Computed values

Crystal  Space group  Case  measured  Functional  Remark  Result
rhombohedral Cu$_4$Mg$_4$S$_5$Se$_3$  R3m, rhombohedral  -  -  PET-OMat-S (machine-learned potential)  -  VRH shear modulus G 8.35 GPa; Hill-averaged Young's modulus 23.93 GPa; elastic stiffness coefficient c$_{11}$ 79.91 GPa; elastic stiffness coefficient c$_{12}$ 51.27 GPa; elastic stiffness coefficient c$_{13}$ 43.53 GPa; elastic stiffness coefficient c$_{33}$ 92.44 GPa
tetragonal Sc$_2$CdO$_4$  I-4, tetragonal  -  -  SevenNet-l3i5 (machine-learned potential)  -  VRH shear modulus G 17.99 GPa; Hill-averaged Young's modulus 49.57 GPa; elastic stiffness coefficient c$_{11}$ 75.35 GPa; elastic stiffness coefficient c$_{12}$ 61.80 GPa; elastic stiffness coefficient c$_{13}$ 61.02 GPa; elastic stiffness coefficient c$_{33}$ 93.28 GPa
Pb4SnS2Te3  C2/m  +1% biaxial strain in the (001) plane  -  HSE06 hybrid DFT  -  theoretical energy band gap 0.39 eV
YScGa2N4  I-4  -  -  SCAN  -  hole conductivity effective mass (directional harmonic mean) 1.932 m₀
rock-salt silver monochloride  Fm-3m, cubic  +1.5% uniaxial strain along [110], other dimensions held  unstrained AgCl (Fm-3m): electron mass = 0.3988 m_e (cyclotron resonance)  DFT-LDA  -  average electron effective mass 0.25 m₀
Mg2Zn3O5  Cm  -0.5% biaxial strain in the (001) plane  -  GGA-PBE  -  cell volume per atom 12.2 Å³/atom
monoclinic lithium metaniobate  C2/m, monoclinic  +1% biaxial strain in the (001) plane, other dimensions held  -  GGA-PBEsol  doubtful  average electron effective mass 3.85 m₀
tetragonal PbPd$_2$Sc$_2$  P4/mbm, tetragonal  -  -  PET-OMat-S (machine-learned potential)  -  lowest optical-branch frequency at the BZ center (negative for an imaginary mode) 43.84 cm^-1